DFT results

TmFeO3 (Pnma) by HSE06+D3 → length of lattice vector a 5.516 Å, lattice parameter b 7.501 Å, c lattice constant 5.168 Å; vs measured: a = 5.576, b = 7.584, c = 5.251 Å (diffraction, on the paper's own axes)
zinc-blende ZnSe (F-43m) by r2SCAN → length of lattice vector a 5.668 Å; vs measured: a = 5.667 Å (zinc blende, 300 K)
HgCdSBr (Cmmm) by r2SCAN+D3 → length of lattice vector a 9.576 Å, lattice parameter b 16.483 Å, c lattice constant 5.461 Å
epsilon-iron monosilicide by optB88-vdW → length of lattice vector a 4.458 Å; vs measured: a = 4.517 Å (B20)